{"formula": "TiGeN2O", "sg": "Cc", "xc": "HISS", "computed lowest direct bandgap [eV]": 4.671}
{"formula": "(010)-oriented BaPbHgO2Br2 surface", "sg": "Cm", "case": "8.2-Å-thick slab", "xc": "HSE", "computed lowest direct bandgap [eV]": 3.945}
{"formula": "(110)-oriented Sn2GeSi surface", "sg": "I-42d", "case": "H-terminated 6.4 Å slab", "xc": "r2SCAN+rVV10+SOC", "computed lowest direct bandgap [eV]": 1.615}
{"formula": "In2PAs", "sg": "Pca21", "xc": "HSE", "remark": "doubtful: the gap is so narrow that the bands may be crossed or inverted", "computed lowest direct bandgap [eV]": 0.169}
{"formula": "(11-20)-oriented MgPbSSe surface", "sg": "P-6m2", "case": "8.0-Å-thick slab", "xc": "HISS", "computed lowest direct bandgap [eV]": 2.537}
{"formula": "AlSiCN", "sg": "P3m1", "case": "(11-20) surface, 7.7 Å film", "xc": "HSE", "computed lowest direct bandgap [eV]": 3.096}
{"formula": "(100)-oriented K5H4F surface", "sg": "Immm", "case": "7.8-Å-thick slab", "xc": "LDA", "computed lowest direct bandgap [eV]": 2.730}
{"formula": "AlGeO3", "sg": "P-31m", "xc": "HSE", "computed lowest direct bandgap [eV]": 5.031}
{"formula": "(11-20)-oriented SrGeTeO6 surface", "sg": "P312", "case": "10.2-Å-thick slab", "xc": "HSE12s", "computed lowest direct bandgap [eV]": 3.950}
{"formula": "(110)-oriented Tl2Cu2GeTe4 surface", "sg": "Fmm2", "case": "12.4-Å-thick slab", "xc": "HISS", "computed lowest direct bandgap [eV]": 1.466}
{"formula": "CaZnOS", "sg": "P63mc", "case": "(11-20) surface, 9.3 Å film", "xc": "HSE", "computed lowest direct bandgap [eV]": 3.940, "experiment": "bulk CaZnOS (P63mc): band gap = 3.7 eV (experimental value quoted from Sambrook et al. 2007)"}
{"formula": "YAlO3", "case": "(010) surface slab, thickness: approx. 11 Å, indexing: ordered cell", "xc": "r²SCAN", "computed lowest direct bandgap [eV]": 4.307}
{"formula": "Sn2S3Se", "sg": "C2/m", "case": "free-standing 2D crystal, 1 monolayer", "xc": "HSE06+D3", "computed lowest direct bandgap [eV]": 2.072}
{"formula": "BeCdO2", "sg": "I-42d", "case": "(110) surface, 6.5 Å film", "xc": "GGA-PBEsol", "computed lowest direct bandgap [eV]": 2.069}
{"formula": "pyrite PdN2", "sg": "Pa-3", "case": "(001) surface, 9.7 Å film", "xc": "HISS", "computed lowest direct bandgap [eV]": 0.715}
{"formula": "(10-10)-oriented Fr2ThI6 surface", "sg": "P-3m1", "case": "14.5-Å-thick slab", "xc": "HSE", "computed lowest direct bandgap [eV]": 4.181}
{"formula": "(100)-oriented Zn3SSe2 surface", "sg": "I-4m2", "case": "5.9-Å-thick slab", "xc": "HISS+SOC", "computed lowest direct bandgap [eV]": 3.429}
{"formula": "(010)-oriented H2PbAlO2F3 surface", "sg": "P-1", "case": "11.6-Å-thick slab", "xc": "HSE12+SOC", "remark": "doubtful", "computed lowest direct bandgap [eV]": 5.728}
{"formula": "HgTeSe2", "sg": "C2/m", "case": "free-standing 2D crystal, 5L", "xc": "HSEsol", "computed lowest direct bandgap [eV]": 1.118}
{"formula": "(010)-oriented MgZn3O4 surface", "sg": "P21/m", "case": "4.5-Å-thick slab", "xc": "HSE", "computed lowest direct bandgap [eV]": 1.125, "experiment": "Mg0.25Zn0.75O (alloy, wurtzite, P63mc): band gap = 3.8 eV (film, 300 K, optical absorption)"}
{"formula": "Tl5InS4", "sg": "C2/m", "xc": "HSEsol", "computed lowest direct bandgap [eV]": 1.664}
{"formula": "(110)-oriented HgZnSe2 surface", "sg": "I-42d", "case": "8.3-Å-thick slab", "xc": "HSE", "computed lowest direct bandgap [eV]": 1.924}
{"formula": "BaSrMgAs2", "sg": "Cmc21", "xc": "GW (G0W0 from r2SCAN)", "computed lowest direct bandgap [eV]": 1.887}
{"formula": "KAuCl2", "sg": "C2/m", "xc": "HISS", "computed lowest direct bandgap [eV]": 5.941}
{"formula": "(010)-oriented In3Al2N2P3 surface", "sg": "Imm2", "case": "7.7-Å-thick slab", "xc": "r2SCAN+rVV10", "computed lowest direct bandgap [eV]": 0.670}
{"formula": "(100)-oriented Hg2SeTe surface", "sg": "Pmn21", "case": "13.4-Å-thick slab", "xc": "GW (G0W0 from PBE)", "computed lowest direct bandgap [eV]": 0.815}
{"formula": "Cd2HgSSe2", "sg": "P3m1", "case": "(11-20) surface, 10.6 Å film", "xc": "HISS", "computed lowest direct bandgap [eV]": 2.084}
{"formula": "CsCl2", "sg": "C2/m", "xc": "r²SCAN", "computed lowest direct bandgap [eV]": 2.751}
{"formula": "(010)-oriented Mg2ZnTe3 surface", "sg": "Cc", "case": "20.1-Å-thick slab", "xc": "rev-vdW-DF2", "computed lowest direct bandgap [eV]": 2.000}
{"formula": "BaCuSbSe3", "sg": "P21/m", "xc": "r²SCAN", "computed lowest direct bandgap [eV]": 0.715}
{"formula": "AgZnPS4", "sg": "I-4", "xc": "HSE", "computed lowest direct bandgap [eV]": 3.747, "experiment": "AgZnPS4 (Pna21): band gap = 2.76 eV (powder, optical gap)"}
{"formula": "MgZrN2", "sg": "I41/amd", "xc": "HSE", "computed lowest direct bandgap [eV]": 1.607}